First-principles data

NbSe2 in P63/mmc / DFT-LDA / calculated band gap E_g 0.00 eV; vs expt.: band gap 0 eV (a metal, no gap)
Ge₂Ir₂K in I4/mmm / r2SCAN meta-GGA / bulk elastic modulus 56 GPa
thallium cobalt trichloride (TlCoCl₃) in P6₃/mmc / r2SCAN+rVV10 / V/N 23.5 Å³/atom
stannite-type Cu₂FeGeSe₄ / a test of r2SCAN's magnetic order (no splitting calculated) / average altermagnetic spin splitting (HSE06) 0.000 eV
CdI2-type magnesium dibromide in P3̄m1 / HSE06 hybrid DFT / calculated band gap E_g 5.60 eV; vs expt.: band gap 8.2 eV
CdMgO₂ in R3̄m / r2SCANh / calculated band gap E_g 2.90 eV
Cs2KPbF6 in Fm-3m / HSE06 hybrid DFT / calculated band gap E_g 1.42 eV
Cl₇CsMnRe in P3m1 / r2SCAN+U / density 3.67 g/cm³ / signed distance to the hull of all other phases (positive above) 88 meV/atom
Br₂K₄S in R3̄m / G0W0 with the Bethe-Salpeter equation (from r2SCAN) / calculated optical gap E_opt from G_0W_0 plus the Bethe-Salpeter equation 3.71 eV / G0W0-BSE energy of the first direct exciton 3.73 eV / calculated excitonic binding energy entering the optical bandgap 0.62 eV
Tl3NbSe4 in I-43m / r2SCAN+rVV10 / V/N 30.3 Å³/atom
CrO₆Se₂ in P2₁/c / r2SCAN+rVV10 / calculated minimum vertical gap between the valence and conduction bands 0.35 eV
Ni₂SnTi in Fm3̄m / r2SCAN meta-GGA / E_form -0.43 eV per atom; vs expt.: formation enthalpy -187 kJ/mol, or -0.485 eV/atom (298 K, direct reaction calorimetry)
Ca₃InP₃ in Pnma / HSEsol / V/N 23.5 Å³/atom
Li2CuMn3O8 in Cm / r2SCAN meta-GGA / E_form -1.91 eV per atom
elpasolite CrF₆NaRb₂ / r2SCAN meta-GGA / magnetization μ_0M (r2SCAN) 0.24 T
F₂NaNbO₂ in P2₁/c / an optimally tuned hybrid (PBE-based, with a spin-orbit correction) / calculated E_g,dir − E_g,fund (OT hybrid functional) 0.12 eV